Within GGA-PBEsol, HgTe [Fm-3m] (in the unit cell of SrTe) is found to have a mean distance to the closest neighbouring atom of 3.300 angstrom and a mean Hg-site bond distance (CN = 6) of 3.300 angstrom.
InSc₂N₃ [P-3m1] was studied in GGA-PBE, where its calculated band-gap energy equals 1.04 eV.
Within DFT-LDA, InSe [Pnma] is found to have a density of states within about 0.2 eV of the Fermi energy of 0.263 states/eV per atom and a relative energy vs. the Pnnm polymorph of 98.46 meV per atom.
Zr₃HfO₈ [P-42m] was studied in HSE06@PBE, where its calculated band-gap energy equals 6.18 eV.
6H-ZnS was studied in Stillinger-Weber (force field), where its lowest ω_opt(Γ) (< 0 if imaginary) equals 39.01 cm-1.
Ge₈SSe₃Te₄ [Pm] was studied in DFT-LDA, where its effective mass of electrons equals 0.22 m_0.
Pb₂Pt [P-3m1] was studied in DFT-LDA, where its lowest ω_opt(Γ) (< 0 if imaginary) equals 74.01 cm-1.
Within PET-OMAD-S (machine-learned potential), AlSc₂Y₃N₆ [P3m1] (remark: without LO-TO splitting) is found to have an ω_max(Γ) of 636 cm-1.
Within vdW-DF-cx, PbCdS₂ [Pmmn] (remark: doubtful: it includes the strain energy of another functional's geometry) is found to have a formation energy from the elements of -0.62 eV atom⁻¹.
Within r2SCAN+rVV10, Tl₂IBr [P4/mmm] is found to have an effective mass of electrons of 0.32 m_0.
Te-I (biaxial ε∥ = -0.75%, (0001) plane) was studied in vdW-DF2 (remark: doubtful: it relaxed to a cell whose proportions differ from the given one's by over 8%), where its cell volume per atom equals 40.8 Å³/atom. Experimentally, unstrained Te (P3221) has a volume of 33.77 Å³/atom (diffraction).
NiPtGe₂ [P2₁/m] was studied in vdW-DF-cx, where its formation energy from the elements equals -0.34 eV atom⁻¹.